DFT results

BiSbAlS4Br [Cm]; rVV10 (remark: without LO-TO splitting); highest optical phonon frequency at Γ: 336 cm^-1
HfZr2CN2 [I4mm]; PBEsol; second-order elastic constant C33: 552.5 GPa; second-order elastic constant C44: 156.2 GPa; intraband plasma frequency ωp (isotropic average): 6.494 eV; basal-plane Drude plasma energy ħω_p: 7.187 eV; c-axis unscreened plasma energy: 4.819 eV; ρ0λ averaged over transport directions: 10.38 10⁻¹⁶ Ω m²
Ba3InN3 [P63/m]; r2SCAN; lowest Γ-point phonon frequency excluding acoustic modes (imaginary reported as negative): 68.25 cm^-1; directionally averaged lattice thermal conductivity κL at 300 K: 2.032 W/m·K; lattice contribution to the thermal conductivity normal to the c axis at 300 K: 1.724 W/m·K; κL along the c axis at 300 K: 2.647 W/m·K; isotropic average of the lattice thermal conductivity tensor at 300 K in the absence of isotopic disorder: 2.034 W/m·K
PbCd2S3 [Imm2]; MACE-MPA-0 (machine-learned potential); formation energy from the elements: -0.5 eV atom⁻¹
RbSrCO3F [P-6m2], (10-10) in-plane biaxial strain of +2%; r2SCAN; cell volume per atom: 17 A^3/atom [expt.: unstrained RbSrCO3F (P-6m2): volume = 16.65 Å³/atom (293 K, diffraction)]
W2AuPd3 [Pmm2], uniaxial strain ε = +1.6% along [001]; r2SCAN; distance from palladium to the furthest atom in its first coordination sphere: 2.924 Å; average strain perpendicular to the loading direction: -0.449 %
YNiSi [P4/nmm]; r2SCAN; calculated band gap: 0.0 eV
Cu3Y2AlO6 [C2/m]; r2SCAN; formation energy from the elements: -2.5 eV atom⁻¹
MgLa2InN [P4/mmm]; r2SCAN; cell volume per atom: 24 A^3/atom
ScTaO4 [C2/m]; PBEsol; ΘD (elastic): 429.0 K
CsYIn2Cl6 [R3]; LDA (remark: doubtful: it relaxed to a cell whose proportions differ from the given one's by over 8%); formation energy from the elements: -1.8 eV atom⁻¹
Zn3SnSe4 [I-42m]; AM05; cell volume per atom: 26 A^3/atom
Cd2Zn2TeS3 [Cm]; TPSSh; calculated minimum direct band gap: 1.127 eV
CaCoCu2O4 [P4/mmm]; r2SCAN (remark: doubtful); B0: 109 GPa
ScIrGa2 [Cmcm], uniaxial strain ε = -1.5% along [010]; HSE06; cell volume per atom: 17 A^3/atom
YZrZn2 [Fm-3m]; r2SCAN; cell volume per atom: 20 A^3/atom
CaAu2In2 [I4/mmm]; HSE06; DOS within ~0.2 eV of EF: 0.453 states/eV per atom
ZnN6 [C2]; HSE06; calculated minimum direct band gap: 5.034 eV
WTlOI2Br2 [C2/m]; r²SCAN+rVV10; formation energy from the elements: -1.1 eV atom⁻¹
La4Se3SCl4 [Pm], +2.4% biaxial strain in the (001) plane; r2SCAN; εs: 23
Pb2SnNbO6 [R3m]; r²SCAN+rVV10; calculated band gap: 0.0 eV
CaYSe2 [P4/mmm]; LDA; second-order elastic constant C13: 18.39 GPa; second-order elastic constant C33: 189.2 GPa; second-order elastic constant C44: 30.20 GPa; VRH Poisson's ratio: 0.249; aggregate compressional wave velocity VP: 5.149 km/s; polycrystalline transverse sound velocity: 2.978 km/s
PbBeZn2S4 [P3m1]; PET-OMat-S (machine-learned potential); formation energy from the elements: -0.7 eV atom⁻¹
Ba4N2HCl [R-3m]; PET-MAD-S 1.6 (machine-learned potential); second-order elastic constant C44: 22.53 GPa; VRH Poisson's ratio: 0.263; aggregate compressional wave velocity VP: 3.658 km/s; polycrystalline transverse sound velocity: 2.074 km/s; ΘD (elastic): 232.0 K